We ran r2SCAN+D3(BJ)-ATM on ZnS (P3m1) and found that its mean atomic volume is 19.4 Å^3/atom. Experiment gives ZnS (4-layer polytype, P63mc) a volume of 19.81 Å³/atom (diffraction).
When KLiAg3NBr2 (R3m) is calculated with PET-OMat-S (machine-learned potential), the E_form is -0.31 eV per atom.